First-principles data

TiPdIn [Cmcm] / r²SCAN / atomic volume 17 Å³/atom
BaOBr [C2/m] / mBEEF (remark: doubtful: it includes the strain energy of another functional's geometry) / E_form -2.3 eV per atom
Tl2TeSeO6F2 [Pm] / SevenNet-l3i5+D3(BJ) (machine-learned potential) / atomic volume 17 Å³/atom
HfSi2GeO8 [Immm] / r²SCAN / E_form -2.7 eV per atom
Zr4PtCu [I422] / PBEsol / minimum optical phonon frequency ω_min at the Γ point (imaginary modes negative) 105.0 cm-1
LiAgAsCl6 [C2] / r²SCAN (remark: doubtful: the average over energy may be far from the value at the Fermi level itself, and can even change the other way) / density of states N(E) averaged over approximately EF ± 0.2 eV 0.444 states/eV per atom
Ir5Al3 [Cmmm], using the Pt5Al3 cell parameters / v2-sregTM / theoretical energy band gap 0.0 eV
In4S2TeSe3 [P1] / r²SCAN / E_form -0.6 eV per atom
Mg5S3Te2 [Imm2] / revTPSS / theoretical energy band gap 2.0 eV
Ba3La [P4/mmm] / r²SCAN (remark: doubtful) / density of states N(E) averaged over approximately EF ± 0.2 eV 1.112 states/eV per atom
SnS2 [R-3m], +4.5% axial strain along [1-100] at fixed cross-section / rVV10 (remark: without LO-TO splitting) / highest optical phonon frequency at Γ 315 cm-1 [experimental value: unstrained SnS2 (P-3m1): highest zone-centre phonon = 339 cm⁻¹ (single crystal, room-temperature far-infrared reflectivity)]
PdSe2I6 [P-1], pressure: 4 GPa / rev-vdW-DF2 / minimum optical phonon frequency ω_min at the Γ point (imaginary modes negative) 35.90 cm-1
Co3NiCu8 [P-3m1] / r²SCAN / crystallographic density Dx 9.156 g/cm^3 / average nearest-neighbor distance 2.488 Å / lattice parameter a 4.980 Å / c 6.280 Å / mean separation ⟨d⟩ between nickel and its 12 closest neighbors 2.512 Å / mean separation ⟨d⟩ between cobalt and its 12 closest neighbors 2.515 Å
K3Sc3TeSe5 [Cm] / PBEsol / relative permittivity εr (electronic contribution, averaged over directions) 7.049 / directionally averaged long-wavelength refractive index 2.655
Ba2AgAuO4 [C2/m], +1.12% [100]/[001] shear strain / HSE06 / minimum optical phonon frequency ω_min at the Γ point (imaginary modes negative) 44.93 cm-1
Hg2SnGeP4 [I-4] / LDA / E_form 0.0 eV per atom
Al4GaPAs4 [R3m] / PBEsol / CBM effective mass 0.33 m_e
HfTaSi2 [P4/mmm] / HSE12 / theoretical energy band gap 0.0 eV
CaLaPdZn2 [Imm2], -1.2% biaxial strain in the (100) plane / SevenNet-l3i5 (machine-learned potential) / atomic volume 23 Å³/atom
LaPtCu4 [P-6m2] / PBEsol / bulk resistivity at room temperature 18 μΩ cm
Sc3Pd2Zn3 [P-62m] / PBEsol (remark: without LO-TO splitting) / highest optical phonon frequency at Γ 260 cm-1
Zr2WMo [P4mm] / PBEsol / basal-plane resistivity scaling figure of merit (ρ0λ) 7.426 10⁻¹⁶ Ω m² / bulk resistivity × MFP, c direction 13.24 10⁻¹⁶ Ω m² / Voigt-Reuss-Hill Poisson ratio ν_VRH 0.311 / polycrystalline longitudinal sound velocity 4.793 km/s / shear sound speed (polycrystalline) 2.509 km/s / ΘD (elastic) 316.5 K
Ba2MgP2 [Cmc21] / LDA / atomic volume 29 Å³/atom
Sc3NiCu2 [Cmmm], pressure: 2 GPa / CHGNet 0.3.0 (machine-learned potential) / minimum optical phonon frequency ω_min at the Γ point (imaginary modes negative) -25.57 cm-1